## rutile GeO2, initial symmetry Pnnm
GW (G0W0@PBE) results
calculated band gap: 3.26 eV
observed: band gap = 4.68 eV (rutile, 10 K, optical absorption)

## ordered K0.5Na0.5TaS3 (P4/mmm)
DFT (PBEsol) results
remark: doubtful
density of states within about 0.2 eV of the Fermi level: 0.304 states/eV per atom

## LaCuS2 (P21/c), +2% uniaxial strain along [010], other dimensions held
hybrid DFT (HSE06) results
calculated smallest direct gap: 2.158 eV

## CdZnS2 (P-4m2)
LDA+U results
calculated smallest direct gap: 1.366 eV